| compound | symmetry | case | functional | remark | V/N [Å³ per atom] | experimental value |
|---|---|---|---|---|---|---|
| LaAu | Cmcm, orthorhombic | - | WC | - | 26.3 | - |
| NbTiN2 | P4/mmm, tetragonal | - | GGA-PBEsol | - | 10.0 | - |
| YSc2N3 | P-3m1, trigonal | - | PET-MAD-S 1.6 (machine-learned potential) | - | 12.4 | - |
| MnFeCo3Ni3 | P-4m2, tetragonal | +3.6% biaxial strain in the (001) plane | PET-OMat-S (machine-learned potential) | - | 11.4 | - |
| Cd2Zn3S4Se | R3m, rhombohedral | -2.4% biaxial strain in the (0001) plane | Stillinger-Weber (force field) | - | 21.5 | - |
| Rb3NiSb4 | Cmcm, orthorhombic | - | GGA-PBE | - | 40.8 | - |
| Ta2N | P-3m1, trigonal | - | PET-OMat-S (machine-learned potential) | - | 13.5 | - |
| NdMn2Si2 | I4/mmm, tetragonal | - | PET-OMat-S (machine-learned potential) | - | 16.5 | volume 17.17 Å³/atom (diffraction) |
| AlB2-type ZrB2 | P6/mmm | +2.4% uniaxial strain along [11-20] | r²SCAN | - | 10.5 | unstrained ZrB2 (P6/mmm): volume 10.18 Å³/atom (diffraction) |
| CdS | Cmc21 | - | LDA | - | 24.2 | CdS (F-43m): volume 24.81 Å³/atom (diffraction) |
| NbSe2Br2 | C2/m, monoclinic | +1.2% biaxial strain in the (001) plane | PBE+D3(BJ) | - | 25.6 | unstrained NbSe2Br2 (C2/m): volume 25.58 Å³/atom (293 K, diffraction) |
| GaAlAs2 | P3m1, trigonal | - | PBE+D3(BJ) | - | 23.0 | - |
| HfTiN2Cl2 | Pmm2, orthorhombic | - | LDA | - | 16.9 | - |
| Ni2CuSn | F-43m, cubic | at 2 GPa | GGA-PBE | - | 13.4 | Ni2CuSn (Fm-3m) at ambient pressure: volume 13.05 Å³/atom (diffraction) |
| RbKCl2 | P4/mmm | -1.6% uniaxial strain along [001] | PBE+SOC | - | 29.5 | - |
| MnCoPd3Ni3 | P4mm, tetragonal | -1% uniaxial strain along [001] | PET-OMat-S (machine-learned potential) | - | 12.9 | - |
| BaSb2O6 | P-31m | - | GGA-PBEsol | - | 15.7 | volume 15.59 Å³/atom (294 K, diffraction) |
| TlNbGe2 | P6_3mc, hexagonal | - | PET-MAD-S 1.6 (machine-learned potential) | doubtful: it relaxed to a cell whose proportions differ from the given one's by over 8% | 21.4 | - |
| Li2SrSnS4 | I-42m, tetragonal | at 2 GPa | PET-OMat-S (machine-learned potential) | - | 21.6 | Li2SrSnS4 (I-42m) at ambient pressure: volume 21.94 Å³/atom (296 K, diffraction) |
| Sb2GaPAs2 | Immm, orthorhombic | at 2 GPa | GGA-PBE | - | 22.2 | - |
| Ni3Zn | Pm-3m, cubic | - | optB88-vdW | - | 11.4 | - |
| Ba3Cd2As4 | C2/m | -1% biaxial strain in the (100) plane | GGA-PBE | - | 30.1 | unstrained Ba3Cd2As4 (C2/m): volume 29.56 Å³/atom (296 K, diffraction) |
| ZrTiV4Si12 | P2, monoclinic | - | GGA-PBEsol | - | 13.3 | - |
| FeSi-type RuGe | - | +1.5% biaxial strain in the (001) plane | GGA-PBEsol | - | 14.3 | - |
| Pt3Fe | P4/mmm, tetragonal | - | PET-OMat-S (machine-learned potential) | - | 14.9 | Pt3Fe (Pm-3m): volume 14.42 Å³/atom (diffraction) |
| HfTiPt2S8 | C2/m | - | PET-MAD-S 1.6 (machine-learned potential) | - | 20.7 | - |
| chalcopyrite CuGaSe2 | - | - | MACE-MPA-0+D3(BJ) (machine-learned potential) | - | 21.8 | volume 21.76 Å³/atom (293 K, diffraction) |
| FeCoPtNi5 | P4/mmm, tetragonal | - | PET-OMat-S (machine-learned potential) | - | 11.6 | - |
| Sc2BiAlO6 | R3, rhombohedral | - | RPBE | - | 12.2 | - |
| MgHgZn2S4 | P3m1, trigonal | - | GGA-PBE | - | 22.5 | - |
| Zn3SeTe2 | I-4m2 | - | MACE-MPA-0 (machine-learned potential) | - | 27.8 | - |
| CdHgS2 | Cm, monoclinic | - | r²SCAN | - | 25.8 | - |